Computed values

3R-niobium(IV) sulfide / r2SCAN+rVV10 / pressure coefficient dω/dp of the highest optical phonon: 4.7 cm-1/GPa / Grueneisen coefficient of the highest-lying vibrational mode: 0.46 / minimum phonon Gruneisen parameter with a low-frequency cutoff of 50 cm-1: 0.17 / K: 38 GPa; vs experiment: bulk modulus = 57 GPa (3-layer polytype, powder X-ray diffraction in a diamond anvil cell to 14 GPa)
L12 PdCu<sub>3</sub> / r2SCAN meta-GGA / ω<sub>p</sub>: 7.2 eV / RMS Fermi speed: 0.80 ×10⁶ m/s / D(E<sub>F</sub>) including both spins: 0.39 per eV per atom / electron-phonon coupling strength: 0.13 / electron-phonon coupling parameter for transport: 0.13 / phonon energy at 50% of the integrated transport EPC strength λ<sub>tr</sub>: 18 meV